Computed values

At the MACE-MPA-0 (machine-learned potential) level, Ge3Si2C (space group P3m1) shows a formation enthalpy of 0.35 eV atom⁻¹. According to DFT (PBE), NaCl-type tungsten mononitride (remark: doubtful: it includes the strain energy of another functional's geometry) has a formation enthalpy of 0.31 eV atom⁻¹. Experiment gives WN (δ, WC-type, P-6m2) a formation enthalpy of -24.5 kJ/mol (298 K). At the DFT (PBE) level, Sn4Cu3Ag7Pd2 (space group Pm) (remark: doubtful: it includes the strain energy of another functional's geometry) shows a formation enthalpy of 0.03 eV atom⁻¹. According to DFT (PBEsol), In3PAs2 (space group P3m1) has a formation enthalpy of -0.19 eV atom⁻¹. According to MACE-MPA-0 (machine-learned potential), orthorhombic cupric telluride (remark: doubtful: it includes the strain energy of another functional's geometry) has a formation enthalpy of -0.08 eV atom⁻¹. In experiments on it, the formation enthalpy is -23.19 kJ/mol, or -0.1202 eV/atom (powder, 298 K, high-speed emf). According to DFT (PBEsol), Co3Ni4Si4 (space group P3m1) has a formation enthalpy of -0.50 eV atom⁻¹. According to DFT-LDA, Ga4PN3 (space group P-43m) has a formation enthalpy of -0.46 eV atom⁻¹. At the DFT (PBEsol) level, Zn2SrPAs (space group P4mm) shows a formation enthalpy of -0.56 eV atom⁻¹.